Within r2SCAN, Sc2GeS4 (Fd-3m, cubic) is found to have an energy of formation of -1.57 eV per atom.
Within r²SCAN+rVV10, silicon ditelluride (SiTe2) (I41/acd, tetragonal) (no spin) is found to have an energy of formation of -0.07 eV per atom.
BiMg2ScO6 (R3, rhombohedral) was studied in r2SCAN, where its energy of formation equals -2.46 eV per atom.
Ta4W4CuCd (C2/m) was studied in r2SCAN, where its energy of formation equals -0.01 eV per atom.
Within r2SCAN, AlReO4 (P21/c, monoclinic) is found to have an energy of formation of -2.37 eV per atom.
ZnAl2TiN4 (Pc, monoclinic) was studied in r2SCAN, where its energy of formation equals -1.33 eV per atom.
Within r2SCAN, lanthanum oxide fluoride (LaOF) (Pnma, orthorhombic) is found to have an energy of formation of -4.12 eV per atom. Measurements on LaOF (R-3m) find a formation enthalpy of -1211 kJ/mol (powder, 298 K, oxide melt drop solution calorimetry).
La2ZrO5 (Pnma) was studied in HSE06, where its energy of formation equals -3.59 eV per atom.
Ag4AuRu3(SO4)8 (C2/m, monoclinic) was studied in r2SCAN, where its energy of formation equals -1.09 eV per atom.
Within r2SCAN, BiNb3O10 (P-1) is found to have an energy of formation of -2.34 eV per atom.
Cd4Nb2O9 (P-3c1, trigonal) was studied in r2SCAN, where its energy of formation equals -2.07 eV per atom.
Within r²SCAN+rVV10, CsGe4BSe10 (I-4, tetragonal) is found to have an energy of formation of -0.41 eV per atom.